Benchmark for CdSeO3·H2O (Pnma)

### Volume
| source | value | notes |
|---|---|---|
| r2SCAN+rVV10 | 11.82 Å³/atom | calculated |
| experiment | 12.27 Å³/atom | 293 K, diffraction |